Computed values

NbSSe [P-3m1] / PBE+D3(BJ) / formation energy: -1.00 eV/atom
BaH2 [Fm-3m] / SevenNet-l3i5+D3(BJ) (machine-learned potential) / formation energy: -0.55 eV/atom; vs measured: BaH2 (distorted PbCl2 type, Pnma): formation enthalpy = -40.9 kcal/mol
ordered Sc₀.₅Ga₀.₅N [No. 166] / optB88-vdW / formation energy: -1.18 eV/atom
Y₃GeN₃O₂ [No. 42] / GGA-PBEsol / formation energy: -2.00 eV/atom
AsTeCl, sheet / rSCAN (remark: doubtful: it includes the strain energy of another functional's geometry) / formation energy: -0.29 eV/atom
Ni₆CSi₂ [No. 189] / PET-OMat-S (machine-learned potential) / formation energy: -0.28 eV/atom
orthorhombic ZnSiN2 [Pna21] / LDA / formation energy: -1.35 eV/atom
brunogeierite (Fe₂GeO₄) / GGA-PBEsol / formation energy: -1.32 eV/atom
NbZr₃Si₄ [No. 47] / PET-OMat-S (machine-learned potential) / formation energy: -0.49 eV/atom
SnSi3O8 [P3m1] / SevenNet-l3i5 (machine-learned potential) / formation energy: -2.33 eV/atom
InSe [No. 186] / revTPSS (remark: doubtful: it includes the strain energy of another functional's geometry) / formation energy: -0.25 eV/atom; vs measured: InSe (R3m): formation enthalpy = -118 kJ/mol (at 298 K)
Ru₄HfTaSi₄ [No. 123] / r²SCAN / formation energy: -0.57 eV/atom
WCoPtNi [No. 47] / GGA-PBEsol / formation energy: -0.06 eV/atom
ordered Ta₀.₅Nb₀.₅N [No. 38] / GGA-PBEsol (remark: doubtful: it includes the strain energy of another functional's geometry) / formation energy: -1.30 eV/atom
rock-salt CdS [Fm-3m] / SevenNet-l3i5+D3(BJ) (machine-learned potential) / formation energy: -0.63 eV/atom; vs measured: CdS (α, wurtzite, P63mc): formation enthalpy = -34.5 kcal/mol, or -0.748 eV/atom (298 K)
ordered ScSbSe₀.₅Te₂.₅ [No. 8] / LDA / formation energy: -0.63 eV/atom
LiAu6Cd [P4/mmm] / GGA-PBEsol / formation energy: -0.24 eV/atom
Sc2InGaO6 [R32], R32 order with 100% unlike pairs / GGA-PBE / formation energy: -2.55 eV/atom
InGa₂Sb₂As [No. 44] / PBE+D3(BJ) (remark: doubtful: it includes the strain energy of another functional's geometry) / formation energy: -0.12 eV/atom
WFe₂Al [No. 139] / optB86b-vdW / formation energy: -0.26 eV/atom
TiTa₂N₃ [No. 139] / PET-MAD-S 1.6 (machine-learned potential) / formation energy: -1.36 eV/atom
ordered Rb₀.₅Na₀.₅HO [No. 6] / GGA-PBE / formation energy: -1.26 eV/atom
Ta₂WCN₂ [No. 6] / MACE-MPA-0 (machine-learned potential) (remark: doubtful: it relaxed to a cell whose proportions differ from the given one's by over 8%) / formation energy: -0.54 eV/atom
MoReSe₄ [No. 187] / PBE+D3(BJ) / formation energy: -0.38 eV/atom
CuYS₂ [No. 122] / PET-MAD-S 1.6 (machine-learned potential) / formation energy: -1.42 eV/atom
ordered Cd₀.₅Zn₀.₅S [No. 156] / PET-OMat-S+D3(BJ) (machine-learned potential) / formation energy: -0.75 eV/atom
Pb₃Zr₂SnO₉ [No. 99] / GGA-PBEsol / formation energy: -2.21 eV/atom
HgGeSeTe [No. 123] / r²SCAN (remark: doubtful: it includes the strain energy of another functional's geometry) / formation energy: -0.02 eV/atom
ordered Zr₀.₇₅Ti₀.₂₅Se₂ [No. 25] / MACE-MPA-0 (machine-learned potential) (remark: doubtful: it relaxed to a cell whose proportions differ from the given one's by over 8%) / formation energy: -1.18 eV/atom
Ni₂HgSn [No. 183] / SCAN (remark: doubtful: it includes the strain energy of another functional's geometry) / formation energy: -0.07 eV/atom
La₂GaScO₆ [No. 148] / LDA / formation energy: -3.48 eV/atom
ordered W₀.₅Mo₀.₅S₂ [No. 10] / PBE+D3(BJ) / formation energy: -0.71 eV/atom